MgNiSb (space group Pnma, No. 62)
functional: r²SCAN
atomic volume: 18.2 A^3/atom

SrCa2Pd (space group Cmcm, No. 63)
functional: BEEF-vdW
atomic volume: 34.7 A^3/atom

Tb3CuSnS7 (space group P63)
functional: HSE
remark: 4f levels left out
calculated minimum vertical gap between the valence and conduction bands: 2.56 eV

Cs2TiS3 (space group Cmcm, No. 63)
functional: r²SCAN+rVV10
formation energy per atom: -1.66 eV atom⁻¹

BaB2O3(OH)2 (space group P2/c, No. 13)
functional: r²SCAN
atomic volume: 9.9 A^3/atom
measured: volume = 9.91 Å³/atom (293 K, diffraction)

cadmium thiogallate (CdGa2S4)
functional: HSE
Heyd–Scuseria–Ernzerhof (HSE06) energy gap Eg: 3.30 eV
measured: band gap = 3.44 eV

CsCl-type RuSi(110) slab
functional: r²SCAN+rVV10
vacuum work function: 5.05 eV

KNbTe2 (space group P6_3/mmc, No. 194)
functional: HSE
calculated electronic band gap: 0.96 eV

crystal of GaP grown at anion share 0.75 and a temperature of 1000 °C, with magnesium doping of 10^17.35 per cm³
functional: r²SCAN
log10 of the hole concentration in cm⁻³: 17.31
acceptor ionization energy: 0.0392 eV
dopant supersaturation: -0.843 eV

Na3ScV2O8 (space group P-3, No. 147)
functional: r²SCAN
density ρ: 3.09 g cm⁻³
formation energy with respect to competing phases: 26 meV/atom
cohesive energy per atom: 5.52 eV atom⁻¹

UMoO6 (space group P-1, No. 2)
functional: HSE
calculated electronic band gap: 2.95 eV

BeZnAl6As8 (space group F-43m), (311) surface
functional: r²SCAN
surface formation energy: 0.83 J/m2